PBEsol predicts that Be3ZnSe4 (P-43m, no. 215) has a calculated smallest valence-to-conduction band gap at the same k-point of 2.559 eV.
HSE06 gives BeZnGe2N4 (I-4, no. 82) a calculated smallest valence-to-conduction band gap at the same k-point of 3.863 eV and a hole effective mass m_h* harmonically averaged over directions of 0.522 m_0.
HSE06 gives ScAl5N6 (P3m1, no. 156) ((0001) biaxial strain, ε = -3%) a calculated smallest valence-to-conduction band gap at the same k-point of 4.118 eV.
HSE06 gives La2Al2O2Se3S (Pmc21) a calculated smallest valence-to-conduction band gap at the same k-point of 2.498 eV.
WC predicts that ordered In0.6Al0.4P0.6As0.4 (Imm2, no. 44) (under biaxial strain of +2% in the (001) plane, other dimensions fixed) has a calculated smallest valence-to-conduction band gap at the same k-point of 0.587 eV.
r2SCAN+D3(BJ) predicts that SP2O6F2 (P-3, no. 147) has a calculated smallest valence-to-conduction band gap at the same k-point of 3.755 eV.
HISS gives ordered Mg0.25Hg0.125Zn0.625Te (P3m1, no. 156) a calculated smallest valence-to-conduction band gap at the same k-point of 1.862 eV and a hole effective mass m_h* harmonically averaged over directions of 0.315 m_0.
Measurements on unstrained Ag2CdSiS4 (Pmn21) find a band gap of 2.56 eV (powder, diffuse reflectance). PBEsol predicts that Ag2CdSiS4 (Pmn21, no. 31) (under biaxial strain of +2.4% in the (010) plane, other dimensions fixed) has a calculated smallest valence-to-conduction band gap at the same k-point of 0.894 eV.
PBEsol0 predicts that TaRhPb (F-43m, no. 216) (lattice fixed to that of TaRhSn) has a calculated smallest valence-to-conduction band gap at the same k-point of 2.864 eV.
GW (G₀W₀@r2SCAN) gives TiPtSi (F-43m, no. 216) (under biaxial strain of +1% in the (001) plane, other dimensions fixed) a calculated smallest valence-to-conduction band gap at the same k-point of 2.276 eV.
DD-RSH-CAM gives CsScS2 (R-3m, no. 166) a calculated smallest valence-to-conduction band gap at the same k-point of 3.961 eV.
DD-RSH-CAM+SOC predicts that NaBiHf2O6 (Imm2, no. 44) has a calculated smallest valence-to-conduction band gap at the same k-point of 4.733 eV.
Experimentally, unstrained Ag2GeS3 (Cmc21) has a smallest direct gap of 2.13 eV (powder, UV-vis diffuse reflectance). HSE06 predicts that Ag2GeS3 (Cc) (+1% biaxial strain in the (010) plane, other dimensions held) has a calculated smallest valence-to-conduction band gap at the same k-point of 1.527 eV, an elastic strain energy of 1.422 meV/atom and an average in-plane stress (tensile positive) of 1.024 GPa.
WC predicts that B2NP (I-42d, no. 122) has a calculated smallest valence-to-conduction band gap at the same k-point of 2.292 eV.
r2SCAN+rVV10+SOC predicts that SnMoS2Se2 (P-6m2, no. 187) (lattice fixed to that of TiMoS2Se2) has a calculated smallest valence-to-conduction band gap at the same k-point of 1.111 eV.
HSE06 gives Rb2CdF4 (I4/mmm, no. 139) ((001) biaxial strain, ε = -0.8%) a calculated smallest valence-to-conduction band gap at the same k-point of 7.045 eV.
Measurements on unstrained GaSe (P63/mmc) find a smallest direct gap of 1.97 eV (powder, diffuse reflectance). CAM-B3LYP predicts that 2H beta-gallium monoselenide ([1-100] axis strained uniaxially by +1.5%) has a calculated smallest valence-to-conduction band gap at the same k-point of 4.194 eV.
DD-RSH-CAM gives RbSnP (R3m, no. 160) a calculated smallest valence-to-conduction band gap at the same k-point of 1.255 eV.
mBJ predicts that Hf2PbSiO8 (Cmm2, no. 35) has a calculated smallest valence-to-conduction band gap at the same k-point of 2.433 eV.
PBEsol gives MgPb3SeSTe2 (Pm, no. 6) a calculated smallest valence-to-conduction band gap at the same k-point of 0.774 eV.
HSE06 gives KSnHI2 (P21/m) (on the lattice of KSnFI2) a calculated smallest valence-to-conduction band gap at the same k-point of 3.083 eV.
r2SCAN predicts that ordered BaHf0.5Zr0.5O3 (Fm-3m, no. 225) ((001) biaxial strain, ε = -3%) has a calculated smallest valence-to-conduction band gap at the same k-point of 3.880 eV.
In experiments on unstrained GeBi2Te4 (R-3m), the band gap is 0.2 eV (0 K). HSE06 predicts that GeBi2Te4 (R-3m, no. 166) ([1-100] axis strained uniaxially by -2.4%) has a calculated smallest valence-to-conduction band gap at the same k-point of 1.028 eV.
HSE06 predicts that BAl3P3As (Pmm2) has a calculated smallest valence-to-conduction band gap at the same k-point of 1.576 eV.
PBEsol predicts that Ca3AlGa2Si2NbO14 (C2) has a calculated smallest valence-to-conduction band gap at the same k-point of 3.819 eV.
ωB97X predicts that ordered Rb0.5Na0.5Au2P (I-4, no. 82) has a calculated smallest valence-to-conduction band gap at the same k-point of 4.667 eV.
LDA gives ordered CdS0.4Se0.4Te0.2 (Imm2, no. 44) a calculated smallest valence-to-conduction band gap at the same k-point of 0.329 eV.
Measurements on unstrained Ta2O5 (Amm2) find a band gap of 4.0 eV (powder, diffuse reflectance). LDA predicts that ditantalum pentoxide (Cmmm, no. 65) (+1.8% shear, axes [100] and [010]) has a calculated smallest valence-to-conduction band gap at the same k-point of 2.759 eV.
vdW-DF2 predicts that Mg3Cd3Se5Te (P3m1, no. 156) ([0001] axis strained uniaxially by -2.4%) has a calculated smallest valence-to-conduction band gap at the same k-point of 0.241 eV.
In experiments on In0.25Ga0.75N (alloy, wurtzite, P63mc), the band gap is 2.71 eV (film, spectroscopic ellipsometry). TASK gives InGa3N4 (Pmm2) a calculated smallest valence-to-conduction band gap at the same k-point of 1.843 eV.
r2SCAN gives BaAu2SiTe3Se (P1, no. 1) ([100] axis strained uniaxially by +0.8%) a calculated smallest valence-to-conduction band gap at the same k-point of 0.845 eV.
PBEsol predicts that AlPbO3 (P-31m, no. 162) ([11-20] axis strained uniaxially by -0.5%) has a calculated smallest valence-to-conduction band gap at the same k-point of 0.212 eV.